Formula, Symmetry, System, Theory, Remark, Net magnetic moment [μB per atom], expt.
FeGaCl6, R3, "sheet, 1 layer", LDA, "doubtful: the cells may be in different spin or electronic states, so their differences needn't come from the stated change", 0.6, -
Rb2ZnNiCl6, P-3m1, -, PBEsol, -, 0.2, -
Fe₂Co₃, "I4/mmm, #139", -, PBE, -, 2.1, -
CoPtNiAl₃, "C2/m, #12", -, PBEsol, -, 0.1, -
CoNiSi₂, "Pmm2, #25", -, r2SCAN, -, 0.1, -
vanadium(IV) carbide, "P6̄m2, #187", "(112̄0) surface plane, thickness t = 7.0 Å", r2SCAN, doubtful, 0.0, -
ordered FeSe₀.₂₅Te₀.₇₅, "Amm2, #38", -, PBE+D3(BJ), -, 1.0, -
Sc2FeCoO6, R3, -, PBEsol, -, 0.5, -
cobalt monoaluminide, "R3̄m, #166", -, r2SCAN, -, 0.5, -
Sr₃ZrTiRuO₉, "P3m1, #156", -, HSEsol, -, 0.1, -
CoCu, P-3m1, "(10-10) surface, 6.5 Å film", PBEsol, -, 0.8, -
L10 NiFe, -, -, PBE, -, 1.6, "Fe0.5Ni0.5 (alloy, Fm-3m): saturation moment per atom 1.56 μB (single crystal, 300 K, disordered, volume magnetization)"
CoAgIr, "Imm2, #44", "(100) surface plane, thickness t = 6.7 Å", PBE, -, 0.9, -
dicobalt boride, "I4/mcm, #140", "(101) surface plane, thickness t = 6.5 Å", PBE, -, 0.8, -
Ta₅NbFe₇, "R3m, #160", -, PBEsol, -, 0.6, -
RuCo2, C2/m, -, r2SCAN, -, 1.2, -
Cr2AsSb, P-6m2, "(11-20) surface, 7.6 Å film", PBE, -, 1.4, -
Fe₂PCl, "P4mm, #99", "isolated sheet, 1-layer", LDA, -, 1.2, -
YFe₃, "R3̄m, #166", -, LAK, -, 1.6, saturation moment per atom 1.31 μB
RhCo, "C2/m, #12", "(001) surface plane, thickness t = 15.8 Å", r2SCAN, -, 1.4, -
TiVSe2Te2, Pm, "sheet, 1 layer", PBE+D3(BJ), -, 0.2, -
beta-iron monoboride, -, "(001) surface plane, thickness t = 6.0 Å", PBE, -, 0.9, -
rutile VO2, P42/mnm, "(100) surface, 4.5 Å film", PBE, -, 0.3, -
CaMnBi₂, "P4/nmm, #129", "(100) surface plane, thickness t = 4.5 Å", r2SCAN, not the ground state, 1.1, -